Calculated properties

## tetragonal Na2SbO3F (I4mm)
r2SCAN+D3(BJ) results
remark: doubtful: it includes the strain energy of another functional's geometry
E_f: -2.01 eV per atom

## cubic NbN (Pm-3m)
rMS-RPBEl results
mean atomic volume: 12.8 Å^3/atom
experiment: NbN (Fm-3m): volume = 10.57 Å³/atom (diffraction)